{"compound": "K3Nb6O16", "space_group": "C2/m, monoclinic", "method": "DFT-r2SCAN", "mean atomic volume [A^3/atom]": 15.0}
{"compound": "MgInF3", "space_group": "Pm-3m, cubic", "method": "r2SCAN+rVV10", "mean atomic volume [A^3/atom]": 13.2}
{"compound": "HgBeTe2", "space_group": "P-4m2, tetragonal", "method": "DFT-r2SCAN", "mean atomic volume [A^3/atom]": 28.5}
{"compound": "AgHg2BSe4", "space_group": "I-4, tetragonal", "method": "r2SCAN+rVV10", "mean atomic volume [A^3/atom]": 23.7}
{"compound": "ScS", "space_group": "P63/mmc, hexagonal", "method": "DFT-PBEsol", "mean atomic volume [A^3/atom]": 17.4, "experiment": "ScS (Fm-3m): volume 17.23 Å³/atom (diffraction)"}
{"compound": "ScSbO4", "space_group": "I41md, tetragonal", "method": "r2SCAN+rVV10", "mean atomic volume [A^3/atom]": 11.8}
{"compound": "Cs2Mg3HfSe6", "space_group": "P21/c, monoclinic", "method": "r2SCAN+rVV10", "mean atomic volume [A^3/atom]": 28.8}
{"compound": "GeTa2Te4", "space_group": "P21/c, monoclinic", "method": "r2SCAN+rVV10", "mean atomic volume [A^3/atom]": 26.5}
{"compound": "Ba2Mg4Pt2Cu7", "space_group": "R-3m", "method": "DFT-r2SCAN", "mean atomic volume [A^3/atom]": 19.2}
{"compound": "NaNi2GaO6", "space_group": "Pmm2, orthorhombic", "method": "r2SCAN+U+rVV10", "mean atomic volume [A^3/atom]": 11.4}
{"compound": "AgSc(CO3)2", "space_group": "R-3, rhombohedral", "method": "r2SCAN+rVV10", "mean atomic volume [A^3/atom]": 11.2}
{"compound": "BiW2O6", "space_group": "C2/c, monoclinic", "method": "DFT-r2SCAN", "mean atomic volume [A^3/atom]": 12.7}